Simulation summary

1. BaAuZnIn in R3m, neutral N interstitial, 32-atom cell: HSE06 DOS within ~0.4 eV of EF 0.453 states/eV per atom
2. chalcostibite CuSbS₂: LDA calculated largest gap near EF 0.615 eV, calculated electronic gap between occupied and empty levels 0.615 eV [lab value: optical gap = 1.4 eV (taken as an indirect edge, at an unstated temperature, by diffuse reflectance, on a powder)]
3. SrPtIn (001) surface in P2₁3, no. 198, thickness t = 3.5 Å: HSE06 E_vac − EF 3.59 eV
4. MgCd₂SeTe₂ in C2, no. 5, P_Se defect, substituted fraction x = 1/4: mBEEF (remark: doubtful) calculated largest gap near EF 1.020 eV, calculated electronic gap between occupied and empty levels 0.000 eV
5. ordered Cd₀.₂Hg₀.₈Se₀.₂S₀.₆Te₀.₂ in C222, no. 21: PBEsol ΔHf -0.25 eV atom⁻¹
6. Sr₃Cu₂O₅ in Immm, no. 71, F_O defect (site 2 of 3), substituted fraction x = 1/25: SevenNet-0 (machine-learned potential) substitution energy E_sub -1.78 eV
7. MgYCu2 in Fm-3m, Pd substituting for Cu, 3.12% Pd: PBEsol DOS within ~0.4 eV of EF 0.633 states/eV per atom
8. In₃Ga₃P₂As₄ in P3m1, no. 156, v_Ga× defect (site 2 of 3), simulation box of 48 atoms: r²SCAN calculated electronic gap between occupied and empty levels 0.000 eV
9. BaPtIn₅ in P4/mmm, no. 123: r²SCAN DOS within ~0.4 eV of EF 0.343 states/eV per atom
10. V₃Mn₂Al₂ in R3̄m, no. 166, Va_V× defect (4-fold site), simulation box of 28 atoms: PBEsol DOS within ~0.4 eV of EF 0.779 states/eV per atom, spin polarization P close to the Fermi level -18.83 %, total magnetic moment per cell 4.083 μ_B, largest local magnetic moment (spin contribution) 2.017 μ_B
11. CrMn2C in Cmcm, neutral O interstitial, 24-atom cell: LDA DOS within ~0.4 eV of EF 0.907 states/eV per atom
12. Hf2TiTaN in P4/mmm, Zr substituting for Hf, 1 in 12: r²SCAN DOS within ~0.4 eV of EF 0.659 states/eV per atom
13. half-Heusler TaIrGe (110) surface, thickness t = 8.4 Å: SG4 E_vac − EF 4.33 eV
14. Zr₃AuC in Cmcm, no. 63, Hᵢ× defect, 30-atom cell, chemical potentials of the pure elements: PBEsol formation enthalpy -0.93 eV
15. MgCuAs (112̄0) surface in P3m1, no. 156, thickness t = 6.2 Å: HSE03 (remark: doubtful: it includes the strain energy of another functional's geometry) surface energy per unit area 0.68 J/m2
16. δ-Pd2Al3 in P-3m1: HISS DOS within ~0.4 eV of EF 0.188 states/eV per atom
17. ordered Sr₂GaSi₀.₅Ge₀.₅N in Pm, no. 6: r²SCAN avg. distance from Ge to its 2 NNs 2.448 Å, avg. distance from Si to its 2 NNs 2.419 Å
18. In₆NPAs₄ in Pm, no. 6, v_In× defect (site 1 of 6), simulation box of 24 atoms: r²SCAN (remark: doubtful: the moment doesn't fit the electron count, so bands are partly filled on this k-mesh) calculated electronic gap between occupied and empty levels 0.000 eV
19. Cs2PdTe2 in Immm, (100) surface, 8.1 Å film: r²SCAN calculated energy band gap 0.37 eV
20. V₇Ru₅ (010) surface in Cmmm, no. 65, thickness t = 18.9 Å: HISS calculated energy band gap 0.00 eV
21. CaSb₃ in C2/m, no. 12, v_Ca× defect, simulation box of 32 atoms: r²SCAN DOS within ~0.4 eV of EF 0.263 states/eV per atom
22. In₄N₂PAs in P3m1, no. 156: HSE06 DOS within ~0.4 eV of EF 0.067 states/eV per atom
23. ordered Zr₀.₂₅Ti₀.₇₅Te₂ in R3̄m, no. 166, atomically thin sheet, 1L: r²SCAN (remark: doubtful: it includes the strain energy of another functional's geometry) ΔHf -0.85 eV atom⁻¹
24. La₂InSi₂ in P4/mbm, no. 127, v_Si× defect, simulation box of 30 atoms: PBEsol DOS within ~0.4 eV of EF 0.491 states/eV per atom